According to DFT (r2SCAN), BaSr2Be4Si4B4O21 [Pmn21] has an E_form of -3.00 eV per atom.

At the DFT (r2SCAN) level, Ho2Cu2In [P4/mbm] shows an atomic volume of 20.6 Å³/atom.

According to DFT (r2SCAN), Sr5La19Bi3S29 [P1] has an atomic volume of 25.4 Å³/atom.

At the hybrid DFT (HSE06) level, HfTiO4 [P2/c] shows an E_form of -3.40 eV per atom. As measured, HfTiO4 (orthorhombic alpha-PbO2 type, disordered, Pbcn) has a formation enthalpy of -2034 kJ/mol (powder, 298 K, oxide-melt solution calorimetry with tabulated oxide enthalpies).

At the DFT (r2SCAN) level, the D8₈ Mn5Si3(11-22) surface shows a surface formation energy of 1.74 J/m2.

According to the Boltzmann equation for a metal (r2SCAN, scaled by Ziman's formula, with PBEsol's spin-orbit correction), Sc2SbTe [Pmma] (spin-orbit: if heavy) has a ρph(77 K) from Ziman's formula (r2SCAN, with any SOC correction) of 3.25 micro-ohm cm.

At the r2SCANh level, V2O5 [P21/c] shows an atomic volume of 13.4 Å³/atom. When V2O5 (Pmmn) is measured, the volume is 12.91 Å³/atom (diffraction).

At the DFT (r2SCAN) level, Ca9Sn3O2 [P-3m1] shows a calculated density of 3.56 g cm⁻³, a decomposition energy ΔEd (compound minus competing phases) of 20 meV per atom and a cohesive energy Ec of 3.88 eV per atom.

At the DFT (r2SCAN) level, Sc4Nb5C4N5 [P63mc] shows a magnetic moment of 0.00 μ_B/atom.

At the hybrid DFT (HSE06) level, ordered Mg0.25Hg0.5Cd0.25Se [I-42m] shows a theoretical min. direct gap of 1.13 eV.

According to DFT (r2SCAN), Na4CdTl3 [P-4m2] has a magnetic moment of 0.00 μ_B/atom.

At the DFT (PBEsol) level, the (112) surface of Y2ZnAs4 [P-4m2] shows a surface formation energy of 0.91 J/m2.

According to r2SCAN+rVV10, ordered In0.5Ga0.5 [P4/mmm] has a magnetic moment of 0.00 μ_B/atom.

According to strained cells' levels (r2SCAN, without spin-orbit coupling), ordered GeTe0.6Se0.2S0.2 [R3m] (temperature: 300, bands: hse06, carriers: electrons, doping: 19) has an electron DP constant of 2.7 eV.

At the r2SCANh level, Tl4CdTe3 [I4/mcm] shows a magnetic moment of 0.00 μ_B/atom.

According to DFT (r2SCAN), FeN [Fm-3m] has a calculated density of 6.16 g cm⁻³, a decomposition energy ΔEd (compound minus competing phases) of 226 meV per atom and a cohesive energy Ec of 4.65 eV per atom.

According to r2SCAN+U, the calcite-type CrBO3(10-14) surface has a surface formation energy of 1.21 J/m2.

At the r2SCAN with the gap of HSE06, with independent particles level, Sc2Ti2O7 [Fd-3m] shows a k_film(365 nm) of 0.00 and a refractive index n of the film at 365 nm of 2.52.

According to Meep, on r2SCAN, CuTaSe2 [P63mc] has a wire-grid polarisation extinction ratio for 365 nm light of 26.7 dB and a wire grid polarizer transmission (365 nm) of 66 %.

At the Boltzmann equation in r2SCAN level, NaAlO2 [P63/mmc] (temperature: 300, grain: 2) shows an average κL at 300 K (BTE, r2SCAN) of 21.82 W/m·K, a 300 K lattice thermal conductivity (LTC) in the lowest-κ direction from r2SCAN Boltzmann transport calculations of 13.16 W/m·K, a ratio of maximum to minimum directional lattice thermal conductivity at 300 K from the Boltzmann transport equation with the r2SCAN functional of 1.99, an average relative linewidth ⟨Γ/ω⟩ at 300 K from the r2SCAN phonon Boltzmann equation of 1.11 %, a relative coherence contribution to the lattice thermal conductivity at 300 K (BTE, r2SCAN) of 1.45 % and an average lattice thermal conductivity at 300 K for a grain size of 2 nm (BTE, r2SCAN) of 3.64 W/m·K.

At the DFT (r2SCAN) level, the Y2MgAu6(114) surface [I4/mmm] shows a surface formation energy of 1.07 J/m2.

At the DFT (r2SCAN) level, ScAlO3 [P63cm] shows a bulk elastic modulus of 204 GPa. As measured, ScAlO3 (orthorhombic perovskite, Pnma) has a bulk modulus of 232 GPa (298 K).

At the hybrid DFT (HSE06) level, PtGeIr2S4 [Cc] shows a theoretical min. direct gap of 0.90 eV.

At the hybrid DFT (HSE06) level, KInTe2 [I4/mcm] shows a theoretical bandgap energy of 1.72 eV.